| Compound | Symmetry | System | experimental value | Theory | Result |
|---|---|---|---|---|---|
| Be2 F7 Lu1 | Cmmm | - | - | PBE | magnetic moment 0.00 μB/atom |
| In1 Na3 O8 P2 | C2/m | - | - | HSE06 | calculated Eg 5.37 eV |
| Mo1 Sm6 Te2 | P-62m | - | - | the free ion's multiplets | free-ion μ_eff of the f ion at room temperature 1.6 μ_B |
| hollandite-type MnO2 | - | - | MnO2 (P42/mnm): ordered moment = 2.34 μB (for Mn) | r2SCANh | maximum atomic magnetic moment μ_max 2.54 μ_B; μ_0M_s 0.00 T; min(E_non-FM) − EFM -30 meV per magnetic atom |
| cubic SrF2 | Fm-3m | (111) surface | SrF2 (Fm-3m): ionisation energy = 10.96 eV (printed as work function, Fermi energy plus half the gap) | r2SCAN | IP 8.10 eV |
| Be3 Mn2 Rh1 | P6_3/mmc | - | - | r2SCAN | theoretical density 6.01 g/cm³; decomposition energy (negative if stable) 66 meV per atom; atomisation energy per atom 4.23 eV atom⁻¹; total density of states (TDOS) at EF 0.35 per eV per atom |
| Ca2CrWO6 | C2/m | - | - | r2SCAN | magnetic moment 0.20 μB/atom |
| B2 ScPt | Pm-3m | - | - | PBE | theoretical density 11.06 g/cm³; atomisation energy per atom 6.05 eV atom⁻¹; total density of states (TDOS) at EF 0.63 per eV per atom |
| As1 Au3 Cs3 Sb1 | R3m | - | - | r2SCAN+rVV10 | magnetic moment 0.00 μB/atom |
| Hf1 Ir2 Si1 | Cmcm | - | - | r2SCAN | calculated Eg 0.00 eV |
| F3 W1 | R-3c | - | - | HSE06 | heat of formation -2.13 eV atom⁻¹ |
| Bi2 O6 Pb1 Ti1 | Cmc2_1 | - | - | r2SCAN | magnetic moment 0.00 μB/atom |